{"formula": "AgCu2In", "sg": "F-43m", "xc": "PET-OMat-S (machine-learned potential)", "volume [Å³ per atom]": 15.9}
{"formula": "rhombohedral AgMn₄O₈", "sg": "R3̄m, rhombohedral", "xc": "DFT (PBEsol)", "lattice constant a [Å]": 5.660, "lattice constant c [Å]": 17.03, "density [g/cm³]": 4.803, "mean distance to the nearest neighbour [Å]": 1.947, "shortest distance from Ag to its first shell of neighbours [Å]": 2.454, "longest distance from Ag to its first shell of neighbours [Å]": 2.454}
{"formula": "rhombohedral Al₃Ga₂P₃As₂", "sg": "R3m, rhombohedral", "xc": "DFT (PBEsol)", "mean electron effective mass [electron masses]": 0.34}
{"formula": "delta1-molybdenum mononitride", "xc": "SevenNet-0 (machine-learned potential)", "formation energy [eV per atom]": -0.42, "lab value": "MoN (phase not stated): formation enthalpy = -17 kcal/mol"}
{"formula": "cubic tellurium", "sg": "Pm3̄m, cubic", "case": "-1.5% biaxial strain in the (110) plane", "xc": "DFT (PBE)", "remark": "doubtful", "energy relative to the unstrained cell [meV/atom]": 3.764}
{"formula": "orthorhombic FeNiB", "sg": "Fmmm, orthorhombic", "xc": "DFT (PBEsol)", "net magnetic moment [μB per atom]": 0.60}
{"formula": "orthorhombic B₄N₃P", "sg": "Pmm2, orthorhombic", "xc": "GFN1-xTB (tight binding)", "remark": "without LO-TO splitting", "highest zone-center phonon frequency [cm⁻¹]": 1514}
{"formula": "orthorhombic Ag₃CuIn₈", "sg": "C222, orthorhombic", "xc": "PBE+D3(BJ)", "remark": "doubtful: it includes the strain energy of another functional's geometry", "formation energy [eV per atom]": 0.00}
{"formula": "monoclinic Zn₄Se₃Te", "sg": "Cm, monoclinic", "case": "+3% uniaxial strain along [010], other dimensions held", "xc": "HSE06@PBE", "calculated band gap [eV]": 1.65}
{"formula": "tetragonal MgZnO₂", "sg": "P4̄m2, tetragonal", "case": "+2% biaxial strain in the (001) plane", "xc": "DFT (PBE)", "lowest optical phonon at the zone centre (negative if imaginary) [cm⁻¹]": 191.0, "mean electronic relative permittivity": 3.797}
{"formula": "orthorhombic HfV₃O₈", "sg": "Pmm2, orthorhombic", "xc": "vdW-DF-cx", "net magnetic moment [μB per atom]": 0.25}
{"formula": "rhombohedral Bi₂FeAlO₆", "sg": "R3, rhombohedral", "case": "+1% biaxial strain in the (0001) plane", "xc": "PBEsol0", "remark": "not the ground state", "largest spin moment on one atom [μB]": 4.192}
{"formula": "cubic CsPbF3", "sg": "Pm-3m", "xc": "PBE+SOC", "volume [Å³ per atom]": 23.0, "lab value": "volume = 21.77 Å³/atom (diffraction)"}
{"formula": "cubic Cs₂TaVS₆", "sg": "Fm3̄m, cubic", "xc": "PET-OMAD-S (machine-learned potential)", "remark": "without LO-TO splitting", "highest zone-center phonon frequency [cm⁻¹]": 441}
{"formula": "cubic Mg₄PbSiO₈", "sg": "F4̄3m, cubic", "xc": "SCAN", "mean electron effective mass [electron masses]": 0.28}
{"formula": "tetragonal TiSn₃O₆", "sg": "P4/mmm, tetragonal", "xc": "r2SCAN0", "calculated band gap [eV]": 3.32}
{"formula": "cubic Sr₇CaSn₈O₂₄", "sg": "Pm3̄m, cubic", "xc": "rigid-ion Morse (force field)", "volume [Å³ per atom]": 13.4}
{"formula": "trigonal TaWSSe₃", "sg": "P3m1, trigonal", "case": "-3% uniaxial strain along [11-20]", "xc": "PBE+D3(BJ)", "mean transverse strain [%]": 0.554}
{"formula": "hexagonal boron nitride", "sg": "P6̄m2, hexagonal", "case": "+3% biaxial strain in the (0001) plane", "xc": "optB88-vdW", "remark": "without LO-TO splitting", "highest zone-center phonon frequency [cm⁻¹]": 1215, "lab value": "unstrained BN (hexagonal, AA' stacking, P63/mmc): highest zone-centre phonon = 1366 cm⁻¹ (Raman spectroscopy)"}
{"formula": "monoclinic lead(II) tellurite", "sg": "P2₁/m, monoclinic", "xc": "DFT (PBEsol)", "calculated smallest direct gap [eV]": 2.227}
{"formula": "hexagonal FeTe", "sg": "P63/mmc", "case": "started as Pnma", "xc": "DFT (PBEsol)", "net magnetic moment [μB per atom]": 0.72}
{"formula": "monoclinic Pb₄Se₃Te", "sg": "C2/m, monoclinic", "case": "+1.5% biaxial strain in the (100) plane, other dimensions held", "xc": "DFT (PBE)", "remark": "doubtful: the gap is so narrow that the bands may be inverted", "hole mass (harmonic mean over directions) [m_e]": 0.099}
{"formula": "ZrHfN2", "sg": "Pmmn", "xc": "DFT-LDA", "volume [Å³ per atom]": 11.4}
{"formula": "InGa2Al3N6", "sg": "Cm", "case": "+1% uniaxial strain along [001]", "xc": "DFT (PBEsol)", "mean electron effective mass [electron masses]": 0.22}
{"formula": "trigonal SnPtS₂Se₂", "sg": "P3̄m1, trigonal", "xc": "MACE-MPA-0 (machine-learned potential)", "remark": "doubtful: it includes the strain energy of another functional's geometry", "formation energy [eV per atom]": -0.35}
{"formula": "trigonal Mo₂SSe₃", "sg": "P3m1, trigonal", "case": "+3% biaxial strain in the (0001) plane", "xc": "rev-vdW-DF2", "lattice constant a [Å]": 3.365, "lattice constant c [Å]": 12.67, "density [g/cm³]": 6.157, "mean distance to the nearest neighbour [Å]": 2.520, "shortest distance from Mo to its first shell of neighbours [Å]": 2.450, "longest distance from Mo to its first shell of neighbours [Å]": 2.562}
{"formula": "hexagonal WMoSe₄", "sg": "P6̄m2, hexagonal", "xc": "r2SCAN+rVV10", "calculated band gap [eV]": 1.02, "lab value": "Mo0.5W0.5Se2 (monolayer, P63/mmc): optical gap = 1.65 eV (monolayer, 12 K, photoluminescence)"}
{"formula": "rhombohedral cadmium metastannate", "sg": "R32, rhombohedral", "case": "-1.6% biaxial strain in the (11-20) plane", "xc": "CHGNet 0.3.0 (machine-learned potential)", "energy relative to the unstrained cell [meV/atom]": 2.600, "mean in-plane stress, positive in tension [GPa]": -2.009}
{"formula": "Sn₂Pb₂P₂IBr", "case": "2D sheet", "xc": "HSE06+D3(BJ)", "calculated band gap [eV]": 1.24}
{"formula": "monoclinic cobalt monogermanide", "sg": "C2/m, monoclinic", "xc": "DFT (PBE)", "shortest distance from Co to its first shell of neighbours [Å]": 2.375, "longest distance from Co to its first shell of neighbours [Å]": 2.713}
{"formula": "B2 MgLi", "xc": "SevenNet-0 (machine-learned potential)", "volume [Å³ per atom]": 20.2}
{"formula": "6H-SiC", "sg": "P63mc", "case": "started as P63mc", "xc": "PET-MAD-S 1.6 (machine-learned potential)", "volume [Å³ per atom]": 10.4, "lab value": "volume = 10.36 Å³/atom (6-layer polytype, diffraction)"}